First-principles data

monoclinic ordered PbS$_{0.25}$Se$_{0.25}$Te$_{0.5}$ [Pm] / PET-OMAD-S (machine-learned potential) (remark: without LO-TO splitting) / highest optical phonon frequency at Γ: 189 1/cm
chalcopyrite MgSiN$_2$, (001) biaxial strain, ε = -2.4% / PBEsol (remark: without LO-TO splitting) / highest optical phonon frequency at Γ: 875 1/cm; vs measured: unstrained MgSiN2 (wurtzite-derived orthorhombic, Pna21): highest zone-centre phonon 1026 cm⁻¹ (powder, Raman)
orthorhombic Cu-In-Sn compound Cu$_6$InSn [Pmm2] / PET-OMat-S (machine-learned potential) (remark: without LO-TO splitting) / highest optical phonon frequency at Γ: 227 1/cm
monoclinic HfCSe$_4$ [C2/m] / PBEsol (remark: without LO-TO splitting) / highest optical phonon frequency at Γ: 874 1/cm
cubic Au$_6$SbAsO$_8$ [P23] / MACE-MPA-0 (machine-learned potential) (remark: without LO-TO splitting) / highest optical phonon frequency at Γ: 668 1/cm
trigonal ordered Si$_{0.5}$Ge$_{0.25}$Sn$_{0.25}$ [P3m1], +3% biaxial strain in (0001), no Poisson relaxation / PBE (remark: without LO-TO splitting) / highest optical phonon frequency at Γ: 346 1/cm
rhombohedral Pd-In-Sn compound Pd$_5$InSn [R3m] / PET-MAD-S 1.6 (machine-learned potential) (remark: without LO-TO splitting) / highest optical phonon frequency at Γ: 200 1/cm
hexagonal calcium zinc oxide CaZnO$_2$ [P$\bar{6}$m2] / rigid-ion Morse (force field) (remark: without LO-TO splitting) / highest optical phonon frequency at Γ: 660 1/cm
CsCdBr3 [P63/mmc] / PBEsol (remark: without LO-TO splitting) / highest optical phonon frequency at Γ: 182 1/cm
ZrCo3P2 [P6/mmm] / PET-OMat-S (machine-learned potential) (remark: without LO-TO splitting) / highest optical phonon frequency at Γ: 410 1/cm
tetragonal ordered HgSe$_{0.5}$Te$_{0.5}$ [P$\bar{4}$m2], uniaxial ε_[001] = -4.5%, ε$_⊥$ = 0 / LDA (remark: without LO-TO splitting) / highest optical phonon frequency at Γ: 177 1/cm
orthorhombic Cs$_2$SnBr$_3$I$_3$ [Fmm2] / PET-OMat-S (machine-learned potential) (remark: without LO-TO splitting) / highest optical phonon frequency at Γ: 186 1/cm
B2 YZn [Pm-3m] / PBEsol (remark: without LO-TO splitting) / highest optical phonon frequency at Γ: 145 1/cm
monoclinic Li$_2$SO$_3$ [Cc] / LDA (remark: without LO-TO splitting) / highest optical phonon frequency at Γ: 984 1/cm
monoclinic ordered CuGa$_{0.5}$Al$_{0.5}$O$_2$ [P2/m] / PBEsol (remark: without LO-TO splitting) / highest optical phonon frequency at Γ: 729 1/cm
trigonal ordered Sn$_{0.8}$Si$_{0.2}$Se$_2$ [P$\bar{3}$m1] / MACE-MPA-0+D3(BJ) (machine-learned potential) (remark: without LO-TO splitting) / highest optical phonon frequency at Γ: 337 1/cm